r2SCAN+rVV10 gives Lu3P3S2Zn2 (R-3m, no. 166) a shear modulus of 50 GPa and a Young's modulus of 126 GPa.

Experimentally, Cs2HfCl6 (Fm-3m) has an optical gap of 5.6 eV (powder, photoluminescence excitation maximum of the intrinsic 375 nm emission). r2SCAN0 predicts that Cs2HfCl6 (Fm-3m) has a theoretical band gap of 6.66 eV.

DFT-PBE gives Ba2LaBiO6 (P21/c) a density of 6.85 g/cm³, an energy above competing phases of -64 meV/atom and a cohesive energy of 5.29 eV/atom.

DFT-PBE gives β-FeHO2 (I4/m, no. 87) a net magnetic moment of 0.00 μB per atom.

PBEsol+DMFT at 600 K, paramagnetic gives Br2Cr (C2/m, no. 12) (double counting: following, kelvin: 600) a gap of the paramagnet by DMFT of 1.1 eV, a paramagnet's largest lasting local moment along one axis by DMFT of 4.0 μB and a largest instantaneous local moment along one axis by DMFT of 4.05 μB.

DFT-r2SCAN predicts that Ca2Co2O5 (Ima2, no. 46) has a density of 4.37 g/cm³, a cohesive energy of 5.23 eV/atom and a states at Fermi level of 0.24 per eV per atom.

DFT-r2SCAN gives BaC2N2 (Pnma, no. 62) a net magnetic moment of 0.00 μB per atom.

DFT-PBE predicts that Rb2CuTaSe4 (Fddd) has a formation energy of -0.98 eV per atom.

When MgSe (zinc blende, F-43m) is measured, the band gap is 4.05 eV (300 K). DFT-HSE06 predicts that rock-salt MgSe (Fm-3m) has a theoretical band gap of 2.67 eV.

DFT-r2SCAN predicts that Al3Hf2Pt (P63/mmc, no. 194) has a volume of 16.8 Å³ per atom.

HSEsol predicts that KNaRbSb (F-43m, no. 216) has a formation energy of -0.47 eV per atom.

DFT-r2SCAN predicts that AuLuS2 (R-3m, no. 166) has a net magnetic moment of 0.00 μB per atom.

DFT-HSE06 gives Ca2GeN4Si (I-4, no. 82) a formation energy of -0.97 eV per atom.

DFT-r2SCAN gives B2BiLuO6 (P21, no. 4) a volume of 11.6 Å³ per atom.

rev-vdW-DF2 predicts that BrHY (R-3m, no. 166) has a formation energy of -1.32 eV per atom.

DFT-r2SCAN predicts that BiBrCaO2 (P21/m, no. 11) has a volume of 21.1 Å³ per atom.

DFT-r2SCAN predicts that K2NaO4Ru (P2/c, no. 13) has a density of 4.01 g/cm³ and a cohesive energy of 4.07 eV/atom.

r2SCAN+rVV10 predicts that AgAuCs2F6 (P4/mmm, no. 123) (remark: the magnetic order is undecided) has a net magnetic moment of 0.00 μB per atom.

DFT-r2SCAN gives H2KO2P (C2/c, no. 15) a net magnetic moment of 0.00 μB per atom.

DFT-r2SCAN gives Be7Co2Si2 (P3m1, no. 156) a net magnetic moment of 0.00 μB per atom.

DFT-PBE gives ClO4Sb2Y (P21/c, no. 14) a density of 5.27 g/cm³, an energy above competing phases of -10 meV/atom and a cohesive energy of 4.95 eV/atom.

DFT-r2SCAN gives H6Na2Pd (P-3m1, no. 164) a volume of 11.6 Å³ per atom.

DFT-HSE06 predicts that Li4O4Ti (P-43m, no. 215) has a formation energy of -2.40 eV per atom.

DFT-r2SCAN gives F12LuMnNaSc2 (P3, no. 143) a volume of 11.2 Å³ per atom.

r2SCAN+U predicts that inverse trirutile Cr2O6W has a bulk modulus of 233 GPa.

r2SCAN+U gives O4V3 (I41md, no. 109) a density of 4.77 g/cm³ and an energy above competing phases of -10 meV/atom.

DFT-r2SCAN gives ZrCr2H4 (I41/a) a density of 5.46 g/cm³, an energy above competing phases of 52 meV/atom, a cohesive energy of 3.36 eV/atom and a states at Fermi level of 0.26 per eV per atom.

DFT-r2SCAN gives BaNb2O6Sr (P4/mmm, no. 123) a net magnetic moment of 0.00 μB per atom.

r2SCAN+rVV10 gives Rb2PdSe2S4 (P42/m) a volume of 26.6 Å³ per atom.

DFT-PBE gives NaS2U (R-3m, no. 166) a largest atomic moment of 2.31 μB, a magnetisation of 0.00 T, a size of the spin polarisation at Fermi level of 0.0 % and a lead of parallel spins over the best other order of -3 meV per magnetic atom.

r2SCAN+rVV10 gives I11K2Mo2Tl3 (C2/m, no. 12) a theoretical band gap of 1.30 eV.

GW (G0W0 from r2SCAN) predicts that Cl4Sc2Zr (P21/m, no. 11) (start: r²SCAN) has a theoretical band gap of 0.84 eV.